{"compound": "chalcopyrite LiGaSe2", "method": "vdW-DF2", "remark": "doubtful: it includes the strain energy of another functional's geometry", "formation energy [eV/atom]": -0.95}
{"compound": "TlIn2SbS4", "space_group": "I-42m, no. 121", "method": "GGA-PBE", "formation energy [eV/atom]": -0.19}
{"compound": "OsRuAl4", "space_group": "C2/m, no. 12", "method": "MS2", "remark": "doubtful: it includes the strain energy of another functional's geometry", "formation energy [eV/atom]": -0.64}
{"compound": "TaNbRu2", "space_group": "P4/mmm, no. 123", "method": "GGA-PBE", "formation energy [eV/atom]": -0.28}
{"compound": "ScIn3O6", "space_group": "R3, no. 146", "method": "GGA-PBEsol", "formation energy [eV/atom]": -2.11}
{"compound": "Ti3W3Al2C4", "space_group": "P-3m1, no. 164", "method": "PET-OMat-S (machine-learned potential)", "formation energy [eV/atom]": -0.39}
{"compound": "SnGeBi4Te8", "space_group": "Cm", "method": "r²SCAN", "remark": "doubtful: it includes the strain energy of another functional's geometry", "formation energy [eV/atom]": -0.22}
{"compound": "Ru2PtNi2Al5", "space_group": "P4/mmm, no. 123", "method": "PET-OMat-S (machine-learned potential)", "formation energy [eV/atom]": -0.72}
{"compound": "w-BN", "space_group": "P63mc", "expt.": "formation enthalpy = -263.2 kJ/mol (powder, 298.15 K, fluorine bomb calorimetry)", "method": "revPBE", "remark": "doubtful: it includes the strain energy of another functional's geometry", "formation energy [eV/atom]": -1.01}
{"compound": "Sr2HfSnO6", "space_group": "Pmna, no. 53", "method": "r²SCAN", "remark": "doubtful: it includes the strain energy of another functional's geometry", "formation energy [eV/atom]": -3.13}
{"compound": "thortveitite (Sc2Si2O7)", "space_group": "C2/m, no. 12", "method": "GGA-PBEsol", "formation energy [eV/atom]": -3.21}
{"compound": "LiAgReI6", "space_group": "R3, no. 146", "system": "free-standing 2D crystal, 1 layer", "method": "optB88-vdW", "remark": "doubtful: it includes the strain energy of another functional's geometry", "formation energy [eV/atom]": -0.57}
{"compound": "In2Al5AsSbP5", "space_group": "Cm, no. 8", "method": "LDA", "remark": "doubtful: it includes the strain energy of another functional's geometry", "formation energy [eV/atom]": -0.42}
{"compound": "NbWS3Se", "space_group": "Cm, no. 8", "system": "free-standing 2D crystal, 1 layer", "method": "LDA", "remark": "doubtful: it includes the strain energy of another functional's geometry", "formation energy [eV/atom]": -1.03}
{"compound": "ZrTiBr2", "space_group": "P3m1, no. 156", "method": "PET-OMat-S (machine-learned potential)", "remark": "doubtful: it includes the strain energy of another functional's geometry", "formation energy [eV/atom]": -0.91}
{"compound": "In4AlGaP2As4", "space_group": "P1, no. 1", "method": "r²SCAN", "formation energy [eV/atom]": -0.44}
{"compound": "Ga4PSb3", "space_group": "Amm2", "method": "LDA", "formation energy [eV/atom]": -0.15}
{"compound": "WMoSi4", "space_group": "Cmmm, no. 65", "method": "GGA-PBE", "formation energy [eV/atom]": -0.41}
{"compound": "Sr3CaHf2Sn2O12", "space_group": "P-4", "method": "MACE-MPA-0 (machine-learned potential)", "formation energy [eV/atom]": -2.96}
{"compound": "InGa4Sb5", "space_group": "R3m, no. 160", "method": "r²SCAN", "remark": "doubtful: it includes the strain energy of another functional's geometry", "formation energy [eV/atom]": -0.21}
{"compound": "MoSi4C5", "space_group": "R3m, no. 160", "method": "GGA-PBE", "remark": "doubtful: it includes the strain energy of another functional's geometry", "formation energy [eV/atom]": -0.05}
{"compound": "tetragonal SiS2", "expt.": "SiS2 (Ibam): formation enthalpy = -250 kJ/mol (298 K, thermochemical tables)", "method": "GGA-PBE", "formation energy [eV/atom]": -0.63}
{"compound": "cubic Li2S", "expt.": "formation enthalpy = -445.6 kJ/mol", "method": "GGA-PBE", "formation energy [eV/atom]": -1.35}
{"compound": "WMoTe4", "space_group": "Cm, no. 8", "method": "PBE+D3(BJ)", "formation energy [eV/atom]": -0.16}